the RPA on formation and cohesion (on PBEsol's orbitals) gives ScCoC2 in No. 129 an atomisation energy per atom within the random phase approximation (RPA) of 5.81 eV per atom. r²SCAN predicts that Li8GdCu in No. 123 has a mean atomic volume of 20.7 Å³/atom. Boltzmann equation in PET-MAD, on a structure that the potential relaxed and DFT didn't gives CaSi2P2F2 in No. 156 (temperature: 300) a relative coherence contribution to the lattice thermal conductivity at room temperature (BTE, machine-learned potential) of 2 %, a Γ_4ph/Γ_total of heat-carrying modes (300 K, BTE, ML potential) of 12 % and a mean free path above which phonons carry half of the heat at room temperature (Boltzmann transport, machine-learned potential) of 30.0 nm. r²SCAN gives orthorhombic barium difluoride in No. 62 an E_form of -4.16 eV per atom. In the lab, BaF2 (Fm-3m) shows a formation enthalpy of -287.9 kcal/mol (298 K). GGA-PBE gives VP2O7 in No. 4 a crystal density of 2.85 g cm⁻³, a formation energy ΔE_cp relative to the most competing phases of 6 meV per atom and a cohesive energy E_c of 5.61 eV per atom. GGA-PBE gives cubic Sr2NiIrO6 a crystal density of 7.00 g cm⁻³, a formation energy ΔE_cp relative to the most competing phases of 32 meV per atom and a cohesive energy E_c of 5.02 eV per atom. r²SCAN gives Hf5Pb in No. 189 an E_form of 0.00 eV per atom. r²SCAN gives RbWF4 in P4/mbm a calculated minimum direct energy gap of 1.87 eV. HSE gives Y2Mo2O7 in Fd-3m a calculated band gap of 0.91 eV. r²SCAN gives cubic spinel nickel manganite a crystal density of 5.30 g cm⁻³, a formation energy ΔE_cp relative to the most competing phases of 98 meV per atom, a cohesive energy E_c of 4.95 eV per atom and a density of states at the Fermi level of 0.38 per eV per atom. r2SCAN+rVV10 predicts that KMgI3 in No. 176 has an E_form of -1.37 eV per atom. r²SCAN predicts that Sc2Be3Zn in No. 194 has a crystal density of 3.66 g cm⁻³, a formation energy ΔE_cp relative to the most competing phases of 99 meV per atom, a cohesive energy E_c of 3.65 eV per atom and a density of states at the Fermi level of 0.57 per eV per atom. r2SCAN+rVV10 gives Se4SCl2 in No. 5 an E_form of -0.14 eV per atom. LAK predicts that orthorhombic dicalcium silicide has an E_form of -0.47 eV per atom. Experiment gives it a formation enthalpy of -168 kJ/mol, or -0.5804 eV/atom (powder, 298 K, Knudsen effusion mass spectrometry and microbalance). HSEsol predicts that BaMg5Sb4 in No. 156 has an E_form of -0.64 eV per atom. r²SCAN predicts that NaHF(BF4) in No. 9 has a mean atomic volume of 11.7 Å³/atom.